Within r2SCAN meta-GGA, Ca3 Se4 Sn1 [Pmmm] is found to have an E_form of -1.82 eV per atom. Within DFT (PBEsol), Co1 Pd2 Ru1 Si8 [P4mm] (+3% biaxial strain in the (001) plane) is found to have an εzz (z normal to the (001) plane) of -4.512 %. Al2 Ga2 In1 N5 [R3m] was studied in WC, where its directionally averaged hole effective mass (harmonic mean) equals 0.607 m₀. zinc blende HgTe (+1.6% uniaxial strain along [110]) was studied in Stillinger-Weber (force field), where its volume equals 33.9 Å³/atom. As measured, unstrained HgTe (F-43m) has a volume of 34.01 Å³/atom (diffraction). Within DFT (PBE), Mo1 O9 W2 [Cmmm] (-1.6% uniaxial strain along [001]) (remark: doubtful) is found to have a me* of 0.23 m₀. Within rVV10, AlB3P4 [Amm2] is found to have a calculated lowest direct bandgap of 0.708 eV. Within revPBE, Ba1 Ca1 Nb2 O6 [P4/mmm] (-4.5% biaxial strain in the (001) plane) (remark: doubtful) is found to have a density of states within about 0.2 eV of the Fermi energy of 0.243 states/eV per atom. YInGa4Al2N8 [Pm] (+2.4% uniaxial strain along [100]) was studied in PET-MAD-S 1.6 (machine-learned potential), where its E_strain equals 4.913 meV atom⁻¹ and its uniaxial stress (tension positive) equals 5.368 GPa.